DFT results

| Formula | Space group | System | Functional | Result | observed |
|---|---|---|---|---|---|
| LaMnCoGe2 | I-4m2 | - | r2SCAN | ΔHf -0.58 eV/atom | - |
| bcc Fe | - | transition: Curie | PBE linear response, mean field | MFA Curie temperature from linear-response Jij 1001 K | - |
| orthorhombic perovskite LaCrO3 | - | - | PBE | site magnetic moment (max.) 2.23 μB; net magnetization 0.00 T; energy advantage of parallel spin alignment over the best alternative arrangement -97 meV per magnetic atom | ordered moment 2.49 μB (powder, for Cr, neutron diffraction) |
| Zn2(OH)4·5H2O | P1 | - | r2SCAN+rVV10 | volume per atom 8.0 A^3/atom | - |
| CaFeAlTe4 | P3m1 | - | PBE | ΔHf -0.50 eV/atom | - |
| LuCuIn | P-62m | - | r2SCAN | magnetic moment 0.00 Bohr magnetons per atom | - |
| Y3Pt2Ge5 | Cmcm | - | r2SCAN | ρ 8.33 g/cm³; E_compound − E_competing phases 47 meV atom⁻¹; atomisation energy per atom 5.22 eV/atom; density of states at the Fermi energy 0.27 per eV per atom | - |
| PtBr2 | P21/c | - | r2SCAN+rVV10 | ρ 7.71 g/cm³; E_compound − E_competing phases 34 meV atom⁻¹; atomisation energy per atom 3.29 eV/atom | PtBr2 (phase not stated): density 6.652 g/cm³, cohesive energy 2.96 eV per atom (heats of formation) |
| Zn2Si2AsP3 | Pc | - | r2SCANh | calculated energy band gap 2.14 eV | - |
| CuAuI4 | C2/c | - | HSE06 | calculated energy band gap 1.20 eV | - |
| La2TcFeSi2 | P-4m2 | - | r2SCAN+rVV10 | ΔHf -0.54 eV/atom | - |
| ScPdSi | P-62m | - | r2SCAN | magnetic moment 0.00 Bohr magnetons per atom | - |
| Na2AgSb | P63/mmc | - | HSE06 | calculated energy band gap 0.46 eV | - |
| Zr2FeAl3 | P63/mmc | - | r2SCAN | ΔHf -0.51 eV/atom | - |
| GdRe3B2 | P6/mmm | - | r2SCAN | magnetic moment 1.14 Bohr magnetons per atom | - |
| SrEuSn2O6 | Cmmm | - | r2SCAN | volume per atom 13.4 A^3/atom | - |
| LiMgPdSb | F-43m | - | PBE | volume per atom 18.2 A^3/atom | - |
| Cu2SnBr6 | P-1 | - | the Wannier-Mott model (on r2SCAN's masses and permittivity) | calculated electron–hole binding energy counted in the optical gap E_opt 0.03 eV | - |
| IrPtAl2 | P4/mmm | - | r2SCAN | volume per atom 13.9 A^3/atom | - |
| Tl3U4O12 | Im-3m | - | r2SCAN | site magnetic moment (max.) 0.71 μB; net magnetization 0.00 T; absolute DOS spin polarization at EF 0.0 %; energy advantage of parallel spin alignment over the best alternative arrangement -8 meV per magnetic atom | - |
| RbTaCl6 | C2/c | - | G₀W₀@r2SCAN | calculated direct–fundamental quasiparticle gap difference (G₀W₀, electron–hole interaction neglected) 0.00 eV | - |
| CuVI3 | P63/m | - | r2SCAN | ρ 5.29 g/cm³; E_compound − E_competing phases 56 meV atom⁻¹; atomisation energy per atom 3.02 eV/atom | - |
| SrBeSi | P63/mmc | - | r2SCAN | volume per atom 21.6 A^3/atom | - |
| Zr2TiO3 | P-62m | - | PBE | bulk modulus B 204 GPa | - |
| MnFeBeB | Pmc21 | transition: Curie | PBE | magnetic energy difference E_disordered − E_ordered 154 meV per spin; fraction of the local moment magnitude retained in the spin-disordered state 82 %; pressure of the spin-disordered paramagnetic state relative to the magnetically ordered state -1.9 GPa | - |
| KMnBr4 | I41/a | - | r2SCAN | site magnetic moment (max.) 3.68 μB; net magnetization 0.00 T; energy advantage of parallel spin alignment over the best alternative arrangement 0.0 meV per magnetic atom | - |
| Gd2OCl4 | P21/m | - | r2SCAN | ΔHf -2.89 eV/atom | - |
| CsBaF3 | Pnma | - | HSE06 | calculated energy band gap 7.69 eV | - |
| Na8Li25F33 | I4/mmm | - | r2SCAN+rVV10 | calculated Eg (direct) 7.64 eV | - |
| Nb2Mo2O11 | C2 | - | r2SCAN | ΔHf -2.44 eV/atom | - |
| Li2O3(O2) | Cm | - | r2SCAN | ΔHf -0.78 eV/atom | - |
| AgNO3 | I-4 | - | r2SCAN+rVV10 | calculated energy band gap 2.29 eV | - |